formula, space group, system, theory, remark, result, measured
Ti2NbMo5, I4/mmm, "neutral Nb-on-Mo antisite (next to 8 Mo), 32-atom cell", r²SCAN, -, density of states within about 0.4 eV of the Fermi level 1.017 states/eV per atom, -
Pd3Se2, No. 63, "chlorine at the selenium position (8-fold site), 1 in every 12 substituted", r²SCAN+SOC, -, density of states within about 0.4 eV of the Fermi level 0.569 states/eV per atom, -
W2Fe3P, No. 194, -, r²SCAN, -, density of states within about 0.4 eV of the Fermi level 0.677 states/eV per atom; spin polarisation near the Fermi level -11.88 %; largest spin moment on one atom 2.521 μB, -
InAlO3, -, "film, in (100) orientation,, about 10 Å thick, orientation given in the ordered crystal's axes, with selenium in place of the outermost oxygen", r²SCAN, -, ionization potential 6.06 eV, -
delta′-NbN, P63/mmc, "Rh substituting for Nb, 1 in 18", r²SCAN+rVV10, -, density of states within about 0.4 eV of the Fermi level 0.208 states/eV per atom, -
Fe2Co3Pt4, No. 12, -, r²SCAN, -, bulk modulus 214 GPa, -
Co2Pt2Ni3(11-20), No. 166, 5.2 Å slab, r²SCAN+rVV10, doubtful: it includes the strain energy of another functional's geometry, surface energy 2.44 J/m2, -
Ta2NbC3, No. 164, "neutral carbon vacancy (site 3 of 3), 48-site supercell", SG4, -, density of states within about 0.4 eV of the Fermi level 0.339 states/eV per atom, -
YbMnSb2, No. 129, "neutral manganese-on-antimony antisite (4-fold site), 32-site supercell", HISS, -, net spin moment of the cell 4 μB; largest spin moment on one atom 4.199 μB, -
Y5Au4Al, No. 123, -, HSE, -, calculated band gap 0.00 eV, -
Co3B (tricobalt boride), No. 62, -, r²SCAN, -, density 8.433 g/cm³; mean distance to the nearest neighbour 2.026 Å; lattice constant a 5.119 Å; lattice constant b 6.563 Å; lattice constant c 4.398 Å; mean distance from Co to its 2 nearest neighbours 2.034 Å, "density = 8.13 g/cm³ (orthorhombic, theoretical density), a = 5.221, b = 6.631, c = 4.408 Å (diffraction, on the paper's own axes)"
La5YAg4(101), No. 123, 11.0 Å slab, r²SCAN+rVV10+SOC, -, density of states within about 0.2 eV of the Fermi level 1.113 states/eV per atom, -
Ca2AlNbO6, No. 14, -, vdW-DF3-opt2, -, electron effective mass 1.39 m_e, -
LaAg3Sb2, No. 164, "neutral antimony-on-silver antisite (6-fold site), 36-atom host supercell, chemical potentials taken from the elemental phases", AM05, doubtful: it includes the strain energy of another functional's geometry, formation energy 1.13 eV, -
AgCu4F8, No. 12, "neutral copper vacancy (site 2 of 2), 26-atom host supercell, chemical potentials taken from the elemental phases", HSE, doubtful: it includes the strain energy of another functional's geometry, formation energy -1.09 eV, -
TiMn2Ga5, I4/mmm, "(100) surface, 9.5 Å film", vdW-DF-C09, -, magnetic moment 0.66 μB/atom, -
Ti2Ta5(100), No. 139, 8.2 Å slab, BEEF-vdW, -, density of states within about 0.2 eV of the Fermi level 1.226 states/eV per atom, -
Hf7PdN8, Cm, far pair, HSE12s, doubtful: a label or description may not fit the structure that was computed, density of states within about 0.4 eV of the Fermi level 0.183 states/eV per atom, -
AlGaS3, Cc, -, vdW-DF2, -, calculated band gap 2.22 eV, -
VCl3 (vanadium(III) chloride), No. 148, "nanosheet, 2 layers thick", rev-vdW-DF2, -, magnetic moment 0.50 μB/atom, -
BaMg2S3, No. 71, -, r²SCAN, -, volume 23.1 Å³/atom, -
AsPN2F4, No. 8, -, HSE06+D3, -, shear modulus (Hill average) 7.21 GPa; Young's modulus (Hill average) 18.74 GPa; energy of mixing from PNF2 and AsNF2 in the Cmc21 structure 9.240 meV/atom; Poisson's ratio (Hill average) 0.300, -
Rh2PtNi, No. 123, "cobalt at the nickel position, 1 in every 8 substituted", GGA-PBEsol, -, density of states within about 0.4 eV of the Fermi level 1.410 states/eV per atom; spin polarisation near the Fermi level -15.73 %; net spin moment of the cell 14.85 μB; largest spin moment on one atom 1.968 μB, -
LaPdAuAg, No. 160, -, r²SCAN+SOC, -, density of states within about 0.2 eV of the Fermi level 0.385 states/eV per atom; mean Fermi velocity 5.602 10⁵ m/s, -